Computed values

Formula; Symmetry; Case; Functional; Ionization energy [eV]; experiment
alpha-GeSe; Pnma; 2D form, number of layers: 2; DFT (LDA); 4.8; GeSe (orthorhombic (GeS-type, Pnma)): ionisation energy = 5.47 eV (photoemission)
beta-MgCl2; P-3m1; 2D form, number of layers: 2; rev-vdW-DF2; 8.3; -
AlKF4; -; thin (100)-oriented layer, ~7 Å thick, indexed on the ordered crystal's axes, outermost F replaced by H; DFT-PBE; 7.2; -
ferroelectric NaNO2 (010) surface; -; 5.4 Å thick; MS2; 6.7; -
GaAl2N2As; P21; (100) surface, 5.2 Å film; HSE06@PBE; 6.1; -
P; -; 2D form; DFT-r2SCAN; 6.4; -
LiBSe2 (11-20) surface; P3m1; 7.0 Å thick; PBE+D3(BJ); 4.7; -
CdZnO2; Pmc21; (010) surface, 18.2 Å film; HSE06@PBE; 6.9; -
Mo3RbTe3 (0001) surface; P63/m; 4.6 Å thick; DFT-PBEsol; 4.5; -
MgK2Cl4 (100) surface; I4/mmm; 4.9 Å thick; DFT-PBEsol; 6.5; -
LaNbO4; I41/a; (001) surface, 14.7 Å film; DFT (LDA); 7.2; -
Hf2ZrS3Se3; -; neutral S-on-Se antisite (next to 1 Hf and 2 Zr) in a sheet, 27-atom cell; DFT-r2SCAN; 6.1; -
SiO2; -; thin (0001)-oriented layer, ≈7 Å thick, O → Se substitution at the outermost O sites; DFT-PBEsol; 6.5; -
wurtzite AlP (11-20) surface; P63mc; 7.7 Å thick; r²SCAN+D3(BJ); 6.1; -
alpha-InCuSe2 (110) surface; -; 10.2 Å thick; DFT-PBEsol; 5.0; InCuSe2 (I-42d): ionisation energy = 5.65 eV (single crystal, (011) face, photoelectron spectroscopy)
BiKS2 (110) surface; P4/mmm; 11.8 Å thick; DFT-PBE; 4.3; -
zinc-blende GaSb (110) surface; F-43m; 8.8 Å thick; PBE+rVV10L; 4.6; ionisation energy = 4.76 eV (single crystal, (110) face, photoelectric threshold)
BiSb3Se2Te4; -; sheet; DFT-PBE; 5.2; -
wurtzite CdS (11-20) surface; -; 8.4 Å thick; DFT-PBE; 6.1; CdS (P63mc): ionisation energy = 7.21 eV
Al5GaN6 (10-10) surface; P31m; 4.7 Å thick; DFT-PBEsol; 5.5; -
PdPtTe4 (001) surface; P21/c; 6.6 Å thick; DFT-PBE; 4.3; -
1T-SnSe2; -; 2D form, number of layers: 5; RPBE+D3; 5.9; -
rock-salt SrTe (110) surface; Fm-3m; 11.7 Å thick; DFT-PBEsol; 4.0; -
CdZnSeTe; R3m; (11-20) surface, 4.3 Å film; PBE+D3; 5.6; -